At the rev-vdW-DF2 level, orthorhombic Mg2TiS4 (Imma, orthorhombic) shows a volume per atom of 20 Å3/atom.
At the HSE06+D3 level, orthorhombic GaSbI (Pnna, orthorhombic) shows a calculated band gap of 1.5 eV.
At the r2SCAN level, tetragonal Pt2OS (P-4m2, tetragonal) shows a volume per atom of 15 Å3/atom.
At the r2SCAN level, black arsenic shows a r2SCAN electron-phonon coupling constant λ at a doping of 0.05 electrons per atom of 0.55, a r2SCAN logarithmically averaged phonon energy ħω_log with 0.05 added electrons per atom of 12.8 meV, a Tc (anisotropic, r2SCAN, 0.05 e⁻/atom doping) of 2.5 K and a r2SCAN superconducting transition temperature at a doping of 0.05 electrons per atom of 2.3 K.
According to phonons at Γ and the response to a field (r²SCAN+rVV10), InAlSb2 (I-42d) (temperature: 300, bands: hse06, carriers: electrons, doping: 19) has a total (electronic + ionic) dielectric constant passed to AMSET of 13.8 and an effective polar optical phonon energy ħω_po of 24 meV.
At the r²SCAN, of the electrons alone, at long wavelengths level, tetragonal ThTiO4 (I41/a, tetragonal) shows an optical anisotropy Δn of 0.075 and a real part of the refractive index of 2.190.
According to HSE06, orthorhombic Sr3GeO (Pnma, orthorhombic) has a calculated band gap of 0.7 eV.
At the r²SCAN+U, with PBEsol+U's ε∞ level, tetragonal Sr2MnO4 (I4/mmm, tetragonal) shows a low-frequency dielectric constant of 23.
At the r2SCAN level, tetragonal Ag2SiP2 (I-42d, tetragonal) shows a formation enthalpy of -0.1 eV/atom.
According to r2SCAN, trigonal Mg5ZnSb4 (P3m1, trigonal) has a net magnetization of 0.0 μB per atom.
At the r2SCAN level, Sc4Rh3Ir (Im-3m) shows a bulk elastic modulus of 158 GPa.
At the derived from AMSET without the carriers' screening of phonons (r²SCAN's bands fitted to HSE06's, with spin-orbit coupling), and from the phonons' Boltzmann equation (r²SCAN) level, rhombohedral HgGa4P4Se (R3m, rhombohedral) shows an n-type zT_max at 600 K with κ_lat extrapolated from 300 K of 0.46.
At the Boltzmann equation in the hybrid HSE06 level, CuBe2BS4 (I-42m) (temperature: 300) shows a Tr(κph)/3 at 300 K at the HSE06 level of 21.2 W/(m K), a LTC in the most thermally resistive direction at 300 K from the phonon Boltzmann equation at the HSE06 level of 20.67 W/(m K), a κL anisotropy (max/min) at 300 K from the HSE06 phonon BTE of 1.08, a mode-averaged relative phonon linewidth ⟨Γ/ω⟩ (HSE06 + BTE, 300 K) of 0.82 % and a κC/(κP + κC) at 300 K (phonon BTE, HSE06) of 0.97 %.
According to r2SCAN, tetragonal NdCuSb2(1 1 3) (P4/nmm, tetragonal) has an E_vac − EF of 4.2 eV.
According to PBEsol, Fe4CoNi5 (P4/m) has a phonon contribution to the resistivity at T = 300 K along the best-conducting axis of 2.19 μΩ-cm, a mean spin polarization of the phonon-limited electrical conductivity of 91 %, a magnitude of the mean spin polarization P of the phonon-limited conductivity of 91 % and a highest spin polarisation of the phonon-limited conductivity along any direction of 93 %.
Measurements on NiMoO4 (monoclinic alpha-NiMoO4, C2/m) find a band gap of 2.35 eV (powder, UV-Vis absorption). According to r²SCAN+U, orthorhombic nickel molybdate (Cmcm, orthorhombic) has a calculated band gap of 3.6 eV.